formula; symmetry; system; functional; remark; calculated band gap [eV]; observed
triclinic tetrathiafulvalene (C6H4S4); -; -; DSH; -; 3.9; -
AuSi4Sb2; C2/m; -; HSE03+SOC; -; 0.0; -
Al2BiO5 (aluminum bismuth oxide); C2/c; -; r2SCAN; -; 0.0; -
intermetallic Ti4CdAu; Pmmn; -; HSE06; doubtful: it relaxed to a cell whose proportions differ from the given one's by over 8%; 0.0; -
CsBe4As3 (cesium beryllium arsenide); P4/mmm; -; mTASK; -; 1.7; -
wolframite nickel(II) tungstate; -; all spins aligned parallel; HSE06; -; 3.2; NiWO4 (P2/c): optical gap = 3.0 eV (from a Tauc plot that assumes an indirect gap, at room temperature, by optical absorption, on a platelet of compacted powder)
intermetallic Cs2NaBi; P63/mmc; -; PBEsol; -; 0.2; -
cadmium hafnate; R-3; -; GW (G0W0 from r2SCAN); -; 4.6; -
Pb3Cd2Sn3S8 (lead cadmium tin sulfide); Cm; -; HSE06; -; 0.6; -
MgCd5Se3Te3; Pm; -; HSE06; -; 1.3; -
Ta4CdC2As; P-6m2; -; PBEsol; -; 0.0; -
zinc telluride; P63/mmc; at p = 4 GPa; LDA+SOC; -; 0.0; ZnTe (zincblende, F-43m) at ambient pressure: band gap = 2.28 eV (300 K)
tetradymite-type Bi2Te2Se; R-3m; +1.5% uniaxial strain along [1-100]; HSE06+D3; -; 0.6; Bi2Te2Se (R-3m): band gap = 0.3 eV (n-type)
intermetallic Fe2ZnGa; I4/mmm; -; HSE06; -; 0.0; -
Pt4Te; P-421c; on the lattice of Pt4Se; LDA; -; 0.0; -
Rh4Ga3Ge (rhodium gallium germanide); R3; lattice parameters set to Co4Ga3Ge values; optPBE-vdW; -; 0.0; -
ordered CrTeBr0.5I0.5; Pmm2; magnetic ordering: ferromagnetic; HSE06; -; 0.0; -
tin(II) selenide; P63/mmc; -; HSEsol; -; 0.0; SnSe (orthorhombic GeS type, Pnma): band gap = 0.9 eV
C7H6ClNO2; P-1; at p = 4.5 GPa; LDA; -; 3.2; -
MgCu2WN4 (magnesium copper tungsten nitride); I-42m; -; TPSS; -; 0.0; -
AlPSnS; P3m1; -; LDA; -; 0.3; -
Pb3SeO6; R-3; on the lattice of Ba3SeO6; r2SCAN+rVV10; -; 1.4; -
MgGeBi2; P4/mmm; -; HSE06; -; 0.0; -
LaRu2GeSi; I4mm; ε_biax = +2.25% in the (001) plane, all other strains zero; r2SCAN; -; 0.0; -